Simulation summary

Q: What does DFT (LDA) give for a nanosheet of CoO2 (cobalt dioxide) (uniaxial ΔL/L_0 = +0.8% along the in-plane direction orthogonal to a shortest lattice vector) (remark: doubtful: the smearing may have much effect on the result)?
A: The spin polarization near the Fermi level is -59.64 % and the maximum local spin moment is 0.694 μ_B.

Task: estimate the PET-OMat-S (machine-learned potential) result for Co3NiSi8 (C2/m, No. 12) ((100) in-plane biaxial strain of +2.4%, no out-of-plane cell relaxation).
Answer: strain energy 13.81 meV/atom and direction-averaged in-plane stress σ_ip (positive for tension) 7.067 GPa

Task: estimate the HSE06@PBE result for δ-cesium lead triiodide (remark: doubtful: the k-points may have missed a band edge, or a crossing of bands).
Answer: theoretical E_gap 3.10 eV

Q: What does hybrid DFT (HSE06) give for ordered W0.5Mo0.5Se1.5Te0.5 (P3m1, No. 156)?
A: The theoretical direct band gap is 1.750 eV.

Task: estimate the GFN1-xTB (tight binding) result for Sn5Si7 (P3m1, No. 156) (-0.8% isotropic strain within the (10-10) plane).
Answer: V/N 25.9 A^3/atom

Task: estimate the PBE+D3(BJ) result for BiIn2SbTe6 (R3m) (-1% biaxial strain in the (001) plane).
Answer: strain perpendicular to the (001) plane 1.328 %

Task: estimate the mBJ result for ordered AlAs0.125P0.125Sb0.75 (Amm2, No. 38) (+1.8% shear, axes [001] and [100]) (remark: doubtful).
Answer: harmonic mean of the directional hole effective masses 0.386 m_0

Task: estimate the DFT (r2SCAN) result for a nanosheet of ordered InTa0.5Nb0.5P2I2 (remark: doubtful).
Answer: ionisation energy 5.74 eV

Q: What does DFT-PBEsol give for WCr7 (P2/m)?
A: The mean distance d_avg of the 8 nearest atoms from the Cr site is 2.480 Å.

Task: estimate the DFT-PBE result for cubic perovskite rubidium lead tribromide.
Answer: electron effective mass m* 0.22 m_0

Q: What does DFT-PBEsol give for NaBiHf2O6 (R3)?
A: The electron effective mass m* is 0.58 m_0.

Task: estimate the DFT (LDA) result for WReS2Te2 (Pm, No. 6) (remark: doubtful: it includes the strain energy of another functional's geometry).
Answer: formation energy from the elements -0.40 eV atom⁻¹

Task: estimate the DFT-PBE result for Na2TaNbO6 (Amm2) (+0.8% uniaxial strain along [010]).
Answer: first-shell Ta bond distance (max.) 2.085 Å and mean strain normal to the load axis -0.220 %

Q: What does DFT-PBE give for HfGeO4 (hafnium germanate) (I-4m2, No. 119)?
A: The theoretical E_gap is 2.76 eV.

When Ge (Fd-3m) is measured, the volume is 22.64 Å³/atom (298 K, diffraction).
Q: What does GFN1-xTB (tight binding) give for R8 germanium (R-3, No. 148)?
A: The V/N is 22.4 A^3/atom.

Task: estimate the DFT-PBE result for Ag2NiSn (Pmmn, No. 59) (at 20 gigapascals).
Answer: DOS within ~0.2 eV of E_F 0.394 states/eV per atom